Computed values

When undoped ScVO4 (I41/amd) is measured, the optical gap is 3.49 eV (77 K, lowest band of the luminescence excitation spectrum). According to hybrid DFT (HSE06), Ta substituting for V in zircon-type ScVO4 (I41/amd) (1 in 6) has a computed width of the largest electronic gap close to EF of 4.292 eV and a computed E_LUMO − E_HOMO of 4.292 eV.
At the hybrid DFT (HSE06) level, a neutral Sb-on-Ag antisite in Fr3K2AgSb2 (R-3m) (32-atom cell) (remark: doubtful) shows a computed width of the largest electronic gap close to EF of 0.346 eV and a computed E_LUMO − E_HOMO of 0.346 eV.
At the hybrid DFT (HSE06) level, a substitutional bismuth impurity at the strontium site (Bi_Sr) in BaSr₂Sc₂O₆ (barium strontium scandium oxide) (I4/mmm) (1 in 6) (remark: doubtful) shows a computed width of the largest electronic gap close to EF of 2.468 eV, a net spin magnetization integrated over the cell of 0.500 μ_B and a largest on-site spin moment of 0.245 μ_B.
At the evGW0@r2SCAN level, Co₂MoSi₃ (cobalt molybdenum silicide) (R3m) shows a computed width of the largest electronic gap close to EF of 0.594 eV and a computed E_LUMO − E_HOMO of 0.594 eV.
At the TM level, a substitutional phosphorus impurity at the sulfur site (P_S) (5-fold site) in LaAuS₂ (lanthanum gold sulfide) (Pbcm) (1 in 16) shows a computed width of the largest electronic gap close to EF of 0.736 eV and a computed E_LUMO − E_HOMO of 0.000 eV.
At the DFT (LDA) level, a substitutional indium impurity at the mercury site (In_Hg) in ordered Cd₀.₇₅Hg₀.₂₅S₀.₇₅Se₀.₂₅ (Cm) (1 in 4) shows a computed width of the largest electronic gap close to EF of 0.323 eV and a computed E_LUMO − E_HOMO of 0.000 eV.
At the hybrid DFT (HSE06) level, a substitutional selenium impurity at the phosphorus site (Se_P) in KZnP (potassium zinc phosphide) (P6₃/mmc) (1 in 8) shows a computed width of the largest electronic gap close to EF of 1.166 eV and a computed E_LUMO − E_HOMO of 0.000 eV.
According to hybrid DFT (HSE06), a neutral gallium vacancy defect (Vac_Ga) (site 1 of 2) in InGa₂Al₃Sb₆ (indium gallium aluminum antimonide) (Pm) (48-atom cell) has a computed width of the largest electronic gap close to EF of 1.010 eV and a computed E_LUMO − E_HOMO of 0.000 eV.
At the HISS level, a neutral Te vacancy in SnSTe (C2) (36-atom cell) shows a computed width of the largest electronic gap close to EF of 2.000 eV and a computed E_LUMO − E_HOMO of 2.000 eV.
At the hybrid DFT (HSE06) level, a neutral arsenic vacancy defect (Vac_As) in KAsS₃ (P2₁) (30-atom cell) (remark: doubtful) shows a computed width of the largest electronic gap close to EF of 0.819 eV.
According to DSH, a substitutional niobium impurity at the tantalum site (Nb_Ta) (site 2 of 2) in Ta₂WMoO₁₁ (tantalum tungsten molybdenum oxide) (R3m) (1 in 4) has a computed width of the largest electronic gap close to EF of 5.348 eV and a computed E_LUMO − E_HOMO of 5.348 eV.
Measurements on undoped WO3 (P21/c) find a band gap of 2.8 eV (approximate). At the HISS level, Mo substituting for W in WO3 (P212121) (1 in 8) (remark: doubtful: the cells may differ in a second way, such as a distortion that only some of them made, so their differences needn't come from the stated change) shows a computed width of the largest electronic gap close to EF of 3.558 eV and a computed E_LUMO − E_HOMO of 3.558 eV.
At the PBE0 level, ordered Ga₀.₄Al₀.₆As₀.₂Sb₀.₈ (P1) shows a computed width of the largest electronic gap close to EF of 1.773 eV and a computed E_LUMO − E_HOMO of 1.773 eV.
Experimentally, undoped ScNbO4 (monoclinic wolframite-type, P2/c) has a band gap of 4.8 eV (powder, UV-vis diffuse reflectance). At the optPBE-vdW level, a substitutional iridium impurity at the niobium site (Ir_Nb) in monoclinic wolframite scandium niobate (1 in 4) shows a computed width of the largest electronic gap close to EF of 1.669 eV and a computed E_LUMO − E_HOMO of 0.000 eV.
According to GW (G₀W₀@r2SCAN), a neutral aluminum-on-chromium antisite defect (Al_Cr) (site 2 of 2) in ScCr₂AlS₆ (scandium chromium aluminum sulfide) (R3) (30-atom cell) has a computed width of the largest electronic gap close to EF of 2.201 eV and a computed E_LUMO − E_HOMO of 2.201 eV.
At the DFT (r2SCAN) level, a neutral arsenic vacancy defect (Vac_As) (site 2 of 2) in MnHfAs₂O₈ (I4̄m2) (36-atom cell) (remark: not the ground state; doubtful) shows a computed width of the largest electronic gap close to EF of 0.805 eV and a computed E_LUMO − E_HOMO of 0.022 eV.
As measured, LiNbO3 (trigonal, R3c) has a band gap of 4.0 eV. According to DD-RSH-CAM, ilmenite-type lithium niobate has a computed width of the largest electronic gap close to EF of 6.718 eV and a computed E_LUMO − E_HOMO of 6.718 eV.
According to hybrid DFT (HSE06), a substitutional silicon impurity at the phosphorus site (Si_P) (site 1 of 4) in Ga₅AlP₆ (gallium aluminum phosphide) (Pmm2) (1 in 12) has a computed width of the largest electronic gap close to EF of 1.565 eV and a computed E_LUMO − E_HOMO of 0.000 eV.
According to hybrid DFT (HSE06), LaAgSeTe (P2₁/c) has a computed width of the largest electronic gap close to EF of 1.254 eV and a computed E_LUMO − E_HOMO of 1.254 eV.
In the lab, MgMoO4 (C2/m) shows a band gap of 4.97 eV (single crystal, optical absorption edge). At the r2SCANh level, beta-magnesium molybdate shows a computed width of the largest electronic gap close to EF of 4.954 eV and a computed E_LUMO − E_HOMO of 4.954 eV.
At the DD-r2SCANH level, a substitutional antimony impurity at the hafnium site (Sb_Hf) in ordered Hf₀.₅Zr₀.₅O₂ (I4₁md) (1 in 4) shows a computed width of the largest electronic gap close to EF of 2.733 eV, a computed E_LUMO − E_HOMO of 1.709 eV, a net spin magnetization integrated over the cell of 1 μ_B and a largest on-site spin moment of 0.374 μ_B.
When undoped Zn2PN3 (Cmc21) is measured, the band gap is 3.8 eV (powder, 295 K, diffuse reflectance). At the DFT (LDA) level, a substitutional cobalt impurity at the phosphorus site (Co_P) in wurtzite-derived Zn₂PN₃ (1 in 6) (remark: doubtful) shows a computed width of the largest electronic gap close to EF of 1.318 eV.
According to optB86b-vdW, a substitutional antimony impurity at the tellurium site (Sb_Te) (site 1 of 5) in Cd₄Zn₂STe₅ (Cm) (1 in 15) has a computed width of the largest electronic gap close to EF of 0.296 eV and a computed E_LUMO − E_HOMO of 0.000 eV.
At the DFT (r2SCAN) level, a neutral As vacancy in Na2ThAs2 (P-3m1) (45-atom cell) shows a computed width of the largest electronic gap close to EF of 0.716 eV and a computed E_LUMO − E_HOMO of 0.000 eV.
When Cu2ZnI4 (I-42m) is measured, the band gap is 3.1 eV (film, optical absorption). At the vdW-DF3-opt1 level, Cu₂ZnI₄ (copper zinc iodide) (P4̄2m) shows a computed width of the largest electronic gap close to EF of 1.317 eV and a computed E_LUMO − E_HOMO of 1.317 eV.
According to hybrid DFT (HSE06), Ta substituting for Ti in K2Ag2TiS4 (C222) (1 in 4) has a computed width of the largest electronic gap close to EF of 2.507 eV and a computed E_LUMO − E_HOMO of 0.000 eV.
At the DFT-PBEsol level, Cd2ZnS2Se (P1) shows a computed width of the largest electronic gap close to EF of 0.818 eV and a computed E_LUMO − E_HOMO of 0.818 eV.
According to r2SCAN+D3(BJ), a substitutional sulfur impurity at the selenium site (S_Se) (site 2 of 4) in ordered In₀.₅Ga₀.₅Se (P6̄m2) (1 in 24) has a computed width of the largest electronic gap close to EF of 0.935 eV and a computed E_LUMO − E_HOMO of 0.935 eV.
Measurements on Bi0.5Y0.5VO4 (alloy, I41/amd) find a band gap of 2.7 eV (diffuse reflectance onset). At the evGW0@r2SCAN level, YBiV₂O₈ (yttrium bismuth vanadium oxide) (I4̄m2) shows a computed width of the largest electronic gap close to EF of 5.106 eV and a computed E_LUMO − E_HOMO of 5.106 eV.
According to hybrid DFT (HSE06), Pb2Sn2S3Se (R-3m) has a computed width of the largest electronic gap close to EF of 0.226 eV and a computed E_LUMO − E_HOMO of 0.226 eV.
At the DFT-PBEsol level, a neutral Cl vacancy in a sheet of LaH2Cl (72-atom cell) shows a computed width of the largest electronic gap close to EF of 1.592 eV and a computed E_LUMO − E_HOMO of 0.343 eV.
According to PBEsol+D3(BJ), Na2LaSbTe4 (P2/m) has a computed width of the largest electronic gap close to EF of 0.883 eV and a computed E_LUMO − E_HOMO of 0.883 eV.